{"compound": "YbCoIn5", "space_group": "No. 123", "system": "neutral v_{Co} center, relative to the pure elements, supercell of 28 atoms", "method": "DFT (PBEsol)", "E_f [eV]": 0.5}
{"compound": "TaS2", "space_group": "No. 166", "system": "Mg_{Ta} center, substitution level 1/8", "method": "r2SCAN meta-GGA", "remark": "doubtful: it includes the strain energy of another functional's geometry", "substitution energy E_sub [eV]": 0.2}
{"compound": "Ta3Pd", "space_group": "Pm-3n", "system": "Zn substituting for Pd, 1 in 8", "method": "HSE06 hybrid DFT", "density of states N(E) averaged over approximately E_F ± 0.4 eV [states/eV per atom]": 0.702}
{"compound": "Hf3MoC2Si2", "space_group": "No. 156", "system": "neutral v_{C} center (next to 6 Hf), relative to the pure elements, supercell of 32 atoms", "method": "r2SCAN meta-GGA", "E_f [eV]": 3.4}
{"compound": "Au8Sn", "space_group": "No. 139", "method": "WC", "density of states N(E) averaged over approximately E_F ± 0.4 eV [states/eV per atom]": 0.307}
{"compound": "ZnIn2S2Se2", "space_group": "No. 1", "system": "I_{Se} center (site 2 of 2), substitution level 1/10", "method": "HSE06 hybrid DFT", "substitution energy E_sub [eV]": 1.8}
{"compound": "RuSn2", "space_group": "I4/mcm", "method": "DFT (PBEsol)", "lattice parameter along the a axis [Å]": 6.356, "unit-cell edge length c [Å]": 5.712, "experiment": "a = 6.389, c = 5.693 Å (diffraction)"}
{"compound": "Mg2CdY3Au2Ag", "space_group": "No. 38", "method": "rMS-RPBEl", "density of states N(E) averaged over approximately E_F ± 0.4 eV [states/eV per atom]": 0.710, "mixing energy relative to Mg3Y3Au2Ag and Cd3Y3Au2Ag in the P-62m structure [meV per atom]": -11.05}
{"compound": "hcp Ni", "space_group": "P63/mmc", "system": "(10-11) surface, 3.7 Å film", "method": "DFT (PBEsol)", "work function φ [eV]": 5.1, "experiment": "Ni (fcc, Fm-3m): work function = 5.15 eV"}
{"compound": "Rb2PdI6", "space_group": "No. 87", "system": "neutral v_{I} center (5-fold site), relative to the pure elements, supercell of 36 atoms", "method": "HSE06 hybrid DFT", "remark": "doubtful: it includes the strain energy of another functional's geometry", "E_f [eV]": 0.4}
{"compound": "Gd2O3", "system": "(11-20)-oriented film, thickness ≈ 7 Å, La substituted for the outermost Gd", "method": "r2SCAN meta-GGA", "electron affinity (EA) [eV]": 0.8}
{"compound": "CdSiAs2", "space_group": "No. 115", "system": "Al_{Si} center, substitution level 1/8", "method": "r2SCAN+D4", "density of states N(E) averaged over approximately E_F ± 0.4 eV [states/eV per atom]": 0.243}